Yb4Ni6Al23 (C2/m): theory against experiment

Volume
- calculated, r²SCAN: 16.06 Å³/atom
- lab: 16.36 Å³/atom (diffraction)